Sr2CaWO6 in P21/c, on the r2SCAN structure
functional: evGW0
computed bandgap: 5.5 eV
experiment: optical gap 3.6 eV (at room temperature, from the onset of optical absorption)